r2SCAN gives NaAgYInI6 (R3) a mean electronic relative permittivity of 4.508 and a long-wavelength refractive index (mean over directions) of 2.123.
rVV10 predicts that triclinic ordered NI0.25Br0.75Cl (P-1) has a mean electron effective mass of 1.54 m_e.
PBEsol predicts that tetragonal SrSiAs2 (I-42d) has a mean electron effective mass of 0.38 m_e.
PBEsol gives ZnO (R3m) (+3% uniaxial strain along [0001]) an energy relative to the unstrained cell of 4.672 meV/atom and a uniaxial stress, positive in tension of 4.918 GPa.
r2SCAN gives trigonal Ta2CN (P3m1) a formation energy of -0.5 eV/atom.
HSE06 predicts that Cs2Ag2ZrS4 (C222) has a calculated band gap of 3.1 eV.
MACE-MPA-0 (machine-learned potential) predicts that Mg3TaN3 (Cmcm) (+2% biaxial strain in the (100) plane) has an energy relative to the unstrained cell of 3.214 meV/atom and a mean in-plane stress, positive in tension of 1.898 GPa.
r²SCAN+D3(BJ) gives 3R-WS2 (R3m) (+3% biaxial strain in the (0001) plane) a lowest optical phonon at the zone centre (negative if imaginary) of 289.7 cm⁻¹, a mean lattice thermal conductivity at 300 K of 97.77 W/(m K), a lattice thermal conductivity across the c axis at 300 K of 144.7 W/(m K), a lattice thermal conductivity along the c axis at 300 K of 3.979 W/(m K) and a mean lattice thermal conductivity at 300 K with a single isotope of each element of 127.4 W/(m K). In the lab, unstrained WS2 (P63/mmc) shows a thermal conductivity of 53 W/(m K) (bilayer), a thermal conductivity of 124 W/(m K) (in the basal plane, 295 K) and a thermal conductivity of 2.9 W/(m K) (along c, 295 K, frequency-domain thermoreflectance).